Computed values

formula & space group & case & observed & theory & result \\
\hline
GeAs4S8 & F-43m & - & - & r2SCAN+rVV10 & net spin moment 0.00 μ_B/atom \\
Fe3YSr2O8 & P4/mmm & - & volume 12.52 Å³/atom (diffraction) & r2SCAN+U & cell volume per atom 12.5 Å³/atom \\
PbGe7O16 & C2 & no spin & - & hybrid DFT (HSE06) & volumetric mass density 4.12 g/cc \\
TaK3Se4 & Ama2 & - & - & hybrid DFT (HSE06) & computed electronic band gap 3.01 eV \\
AlScO3 & R-3 & - & AlScO3 (Pnma): volume 9.30 Å³/atom (diffraction) & DFT-LDA & cell volume per atom 9.7 Å³/atom \\
Mg22ScY3Ca3 & R3m & - & - & DFT (r2SCAN) & E_form -0.05 eV/atom \\
Ag12Pd3Mg2Ba2 & R-3m & - & - & r2SCAN-L & cell volume per atom 20.6 Å³/atom \\
Sn2MgCa2Li2Te6 & R-3m & - & - & hybrid DFT (HSE06) & computed minimum direct band gap 1.43 eV \\
ZnLi6GeSi2Te2Se8 & C2 & - & - & r2SCAN+rVV10 & net spin moment 0.00 μ_B/atom \\
ordered Ge0.0625Si0.9375 & P1 & - & - & hybrid DFT (HSE06) & computed electronic band gap 1.12 eV \\
WNiP8 & P-31c & (0001) surface, another cut, no spin & - & DFT (r2SCAN) & surface energy γ 1.05 J m⁻² \\
AgCaN & I4/mmm & neutral N vacancy defect & - & DFT (r2SCAN) & change in net spin moment caused by a single vacancy 0.00 μ_B \\
Sc2Mg3Si3 & P63/mcm & (10-12) surface, slab: large & - & DFT (r2SCAN) & r²SCAN adsorption energy of H -0.57 eV; r²SCAN adsorption energy of N -2.00 eV; r2SCAN-calculated ΔΔE_ads(H − N) 1.42 eV \\
Ti29N30 & P3m1 & - & - & DFT (r2SCAN) & ⟨γ⟩_Wulff 0.78 J m⁻²; relative area of the most exposed facet family in the Wulff construction 80 %; flatness of the crystal's equilibrium form 7.58; equilibrium crystal shape (ECS) elongation 1; sphericity of the Wulff shape 0.50; formation energy at a particle size of 5 nm -1.772 eV/atom \\
LiCa4GaAs2Te3 & P2/m & - & - & r2SCAN+rVV10 & bulk modulus B 45 GPa \\
H8Si9C4O15F6 & P1 & - & - & DFT (r2SCAN) & cell volume per atom 13.2 Å³/atom \\
MoWTaTlSe6 & P-6 & - & - & r2SCAN+rVV10 & E_form -0.72 eV/atom \\
Cd2Fe3B & P4132 & - & - & r2SCAN, harmonic & softest optical mode frequency at the Γ point (r2SCAN, negative for an unstable mode) 61 cm⁻¹; r2SCAN wavenumber of the highest optical mode at Γ excluding the non-analytical term 487 cm⁻¹; DFT (r2SCAN) frequency of the lowest-lying period-doubling lattice mode (imaginary taken as negative) 51 cm⁻¹; r2SCAN imaginary soft-mode frequency (most negative value, 0 if none) 0 cm⁻¹; upper limit of the r2SCAN phonon spectrum 492 cm⁻¹; average phonon frequency (r2SCAN) 200 cm⁻¹ \\
AlOs4Nb2Sc (201) surface & P4/mmm & - & - & DFT (r2SCAN) & surface energy γ 3.15 J m⁻² \\
Al2Zn3Ba & Cmcm & - & - & DFT (r2SCAN) & shear modulus G 28 GPa; tensile modulus 71 GPa \\
TcWTa14Ba8O48 & P312 & - & - & DFT (r2SCAN) & lowest zone-center optical phonon frequency 21 cm⁻¹ \\
TiAlTe3Cl & P2/m & - & - & r2SCAN+D4 & cell volume per atom 30.0 Å³/atom \\
AlCuSi2P4 & I-42m & - & - & DFT (r2SCAN) & shear modulus G 62 GPa; tensile modulus 155 GPa \\
V6RhCrMg4O16 & R-3m & - & - & DFT (r2SCAN) & net spin moment 0.32 μ_B/atom \\